crystal & symmetry & case & theory & remark & result & expt. \\
\hline
Pt₃S₂Se₄ & P3̄m1, #164 & - & PBE+D3(BJ) & - & a-axis length 3.705 Å; unit cell dimension c 14.34 Å; D_calc 9.405 g/cc; mean NN distance 2.476 Å; shortest center-to-vertex distance in the Pt coordination polyhedron 2.437 Å; longest Pt–neighbour distance in the first coordination sphere 2.512 Å & - \\
NbTaLiKO₆ & R3, #146 & - & MACE-MPA-0 (machine-learned potential) & - & enthalpy of formation -2.69 eV/atom & - \\
W₂SSeTe₂ & P3m1, #156 & +3% biaxial strain in (0001), no Poisson relaxation & SevenNet-0+D3(BJ) (machine-learned potential) & - & softest optical mode frequency at q = 0 (negative if unstable) 13.80 cm^-1 & - \\
NbGeCSi & P3m1, #156 & - & PBEsol & - & DOS near EF (about ±0.2 eV) 0.345 states/eV per atom; Fermi velocity averaged over the Fermi surface 5.871 10⁵ m/s & - \\
LaYO3 & P3m1 & - & GW (G0W0@PBE) & - & theoretical min. direct gap 6.098 eV & - \\
GaBAsSb & P3m1, #156 & - & PET-OMAD-S (machine-learned potential) & - & softest optical mode frequency at q = 0 (negative if unstable) 29.28 cm^-1 & - \\
Zn₃Ca₂Ba₂HgO₈ & P4/mmm, #123 & ε_[100] = +1.6%, uniaxial & PBEsol & - & unit cell dimension c 15.30 Å; D_calc 6.071 g/cc; mean NN distance 2.132 Å; shortest center-to-vertex distance in the Hg coordination polyhedron 2.000 Å; longest Hg–neighbour distance in the first coordination sphere 2.000 Å; average lateral strain -0.548 % & - \\
Ga₄TeSe₂S & R3m, #160 & +2.4% biaxial strain in (0001), no Poisson relaxation & PBE+D3(BJ) & - & hole conductivity effective mass (directional harmonic mean) 0.244 m0; elastic strain energy 8.841 meV atom⁻¹; half-trace of the in-plane stress tensor (compression negative) 2.396 GPa & - \\
Sc2GaN3 & Immm & +2.4% uniaxial strain along [100] & PET-OMat-S (machine-learned potential) & without LO-TO splitting & top zone-centre optical mode 567 cm^-1 & - \\
niobium pentoxide & P2/m, #10 & - & r2SCAN & - & mean atomic volume 13.8 A^3/atom & Nb2O5 (C2/c): volume = 11.91 Å³/atom (diffraction) \\
Co3Ni4Ge4 & P3m1 & +1% biaxial strain in the (11-20) plane & PET-OMat-S (machine-learned potential) & - & mean atomic volume 12.5 A^3/atom & - \\
VLiTe₂ & R3̄m, #166 & - & PW91 & - & total magnetic moment per atom 0.51 μ_B/atom & - \\
Cs2AuF4 & I4/mmm & - & SevenNet-l3i5 (machine-learned potential) & - & K0 27 GPa & - \\
anatase titanium dioxide & I4₁/amd, #141 & -3% equibiaxial strain in (100) & optB86b-vdW & without LO-TO splitting & top zone-centre optical mode 687 cm^-1 & unstrained TiO2 (anatase, I41/amd): highest zone-centre phonon = 639 cm⁻¹ (powder, Raman) \\
WTiO₄ & Cmmm, #65 & +2.4% biaxial strain in (001), no Poisson relaxation & PBE & - & DOS near EF (about ±0.2 eV) 0.658 states/eV per atom; half-trace of the in-plane stress tensor (compression negative) 11.30 GPa & - \\
ZnHg₂Cd₂Te₅ & R3m, #160 & - & r2SCAN & - & electron effective mass 0.04 m0 & - \\